DFT results

[PBE+U] orthorhombic Gd2 Ge1 Pt2 (Fdd2, orthorhombic): mean atomic volume = 21 Å³/atom
[PBEsol] Co2Pt3Ni (C2/m), -1% biaxial strain in the (001) plane: DOS within ~0.2 eV of EF = 1.079 states/eV per atom, spin polarization near EF = -63.34 %, highest spin moment of any atom = 1.855 μB, energy difference ΔE with respect to the unstrained lattice = 3.233 meV/atom, ⟨σ∥⟩ (tension positive) = -4.027 GPa
[r2SCAN+rVV10] monoclinic Cr3 O12 W1 (Pm, monoclinic): E_f = -1.8 eV atom⁻¹
[PET-OMAD-S (machine-learned potential)] ilmenite-type LiNbO3 (R-3), -2.25% biaxial strain in the (0001) plane: mean atomic volume = 11 Å³/atom; vs experiment: unstrained LiNbO3 (R-3): volume 11.26 Å³/atom (diffraction)
[PBEsol] monoclinic B1 Mo2 P1 W2 (P21, monoclinic), +1.5% axial strain in the [100] direction: mean atomic volume = 14 Å³/atom
[PBEsol] HfTa2NbN4 (P2/m): theoretical density = 13.36 g/cc, mean NN distance = 2.193 angstrom, cell length a = 5.399 angstrom, lattice parameter b = 3.115 angstrom, unit cell dimension c = 5.404 angstrom, lattice parameter β (conventional cell) = 109.5 deg
[PBEsol] tetragonal Cu1 O6 Sc1 Zr2 (I-42m, tetragonal): theoretical density = 5.244 g/cc, mean NN distance = 2.138 angstrom, cell length a = 5.449 angstrom, unit cell dimension c = 8.255 angstrom, mean distance d_avg of the 20 nearest atoms from the Cu site = 3.079 angstrom
[LDA] orthorhombic ordered Zr0.25Ti0.75O2 (Cmmm, orthorhombic), [100], [010] shear strain component = +3%: hole effective mass mh* harmonically averaged over directions = 2.786 m₀, energy difference ΔE with respect to the unstrained lattice = 1.242 meV/atom, shear component of the stress tensor = 1.218 GPa
[PBE] In2TeS (R-3m), at 1 GPa: DOS within ~0.2 eV of EF = 0.508 states/eV per atom, average band velocity magnitude at EF = 6.979 10⁵ m/s
[PBEsol] anti-CdCl2-type Cs2O, +2% biaxial strain parallel to (0001), zero out-of-plane strain: theoretical band gap = 0.8 eV; vs experiment: unstrained Cs2O (R-3m): optical gap 1.65 eV (an indirect edge, at 4.2 K, by optical absorption)
[HSE06@PBE] monoclinic Al1 Ga1 In4 S3 Se3 (Cm, monoclinic), +2% biaxial strain parallel to (001): theoretical band gap = 1.6 eV
[WC] wurtzite AlSb, -2.25% biaxial strain parallel to (10-10): theoretical band gap = 0.7 eV; vs experiment: unstrained AlSb (F-43m): band gap 1.6 eV
[r2SCAN] monoclinic Hf3 Mo1 N6 Ti2 (C2/m, monoclinic): E_f = -1.7 eV atom⁻¹
[PET-OMat-S (machine-learned potential)] MnTe (Fm-3m), at 3 GPa: enthalpy referenced to the sphalerite-type structure = -155.7 meV/atom
[PBEsol] PtPdNi2Si4 (Pm): min. Ni–1NN distance = 2.336 angstrom, distance from Ni to its farthest first-shell neighbor = 2.798 angstrom
[BLYP] S2 Ta1, ultrathin sheet: frequency of the lowest Γ-point optical mode (negative values denote imaginary frequencies) = 163.5 cm-1
[PBE] trigonal ordered Cd0.125Zn0.875S (P3m1, trigonal), [0001], [1-100] shear strain component = +3.6%: mean NN distance = 2.365 angstrom, min. Cd–1NN distance = 2.492 angstrom, distance from Cd to its farthest first-shell neighbor = 2.551 angstrom
[LDA] rhombohedral Al2 I2 P2 Zn1 (R3m, rhombohedral), 2 GPa: mean atomic volume = 24 Å³/atom
[PW91] Fe3Co2Ni (P-3m1): theoretical band gap = 0.0 eV
[PBEsol] monoclinic Rh1 Ru1 (C2, monoclinic), 12 GPa: theoretical band gap = 0.0 eV
[GW (G0W0 from PBE)] trigonal ordered In0.5Al0.5N (P3m1, trigonal): theoretical band gap = 2.0 eV; vs experiment: In0.5Al0.5N (alloy, wurtzite, P63mc): optical gap 2.56 eV (film, sputtered on sapphire, degenerate n-type 10^20-10^21 cm-3, Burstein-Moss shifted)
[WC] hexagonal Mo1 Nb1 Se4 (P-6m2, hexagonal): DOS within ~0.2 eV of EF = 0.481 states/eV per atom
[LDA+U] Na2TiWO6 (R3) (remark: doubtful): hole effective mass mh* harmonically averaged over directions = 2.555 m₀
[PBE] rock-salt SnTe (Fm-3m): mean atomic volume = 33 Å³/atom; vs experiment: volume 31.45 Å³/atom (diffraction)
[PET-OMAD-S (machine-learned potential)] hexagonal Hf3 N8 Sn3 (P-6, hexagonal), 10 GPa: mean atomic volume = 15 Å³/atom
[MACE-MPA-0 (machine-learned potential)] Ge2ZrTiO6 (R3m): mean atomic volume = 14 Å³/atom
[MACE-MPA-0+D3(BJ) (machine-learned potential)] TiO2 (P6422): mean atomic volume = 20 Å³/atom; vs experiment: TiO2 (P42/mnm): volume 10.39 Å³/atom (300 K, diffraction)
[SCAN] rhombohedral Mo1 N1 Si1 Ta1 (R3m, rhombohedral), 1.5 GPa: DOS within ~0.2 eV of EF = 0.451 states/eV per atom, average band velocity magnitude at EF = 3.877 10⁵ m/s
[PET-MAD-S 1.6 (machine-learned potential)] orthorhombic C1 Ge2 Si1 (Pmm2, orthorhombic), +2% axial strain in the [010] direction (remark: doubtful: it relaxed to a cell whose proportions differ from the given one's by over 8%): frequency of the lowest Γ-point optical mode (negative values denote imaginary frequencies) = 144.8 cm-1
[PET-OMAD-S+D3(BJ) (machine-learned potential)] monoclinic Sb2 Se1 Te2 (C2/m, monoclinic): mean atomic volume = 27 Å³/atom; vs experiment: Sb2 Se1 Te2 (R-3m): volume 30.32 Å³/atom (302 K, diffraction)
[r2SCAN] tetragonal I1 Mg1 S2 Sc1 (I-4m2, tetragonal), -0.75% biaxial strain parallel to (001): energy difference ΔE with respect to the unstrained lattice = 0.580 meV/atom, ⟨σ∥⟩ (tension positive) = -0.423 GPa
[MS2] Ag2NiSn (Fm-3m): DOS within ~0.2 eV of EF = 0.480 states/eV per atom, average band velocity magnitude at EF = 6.852 10⁵ m/s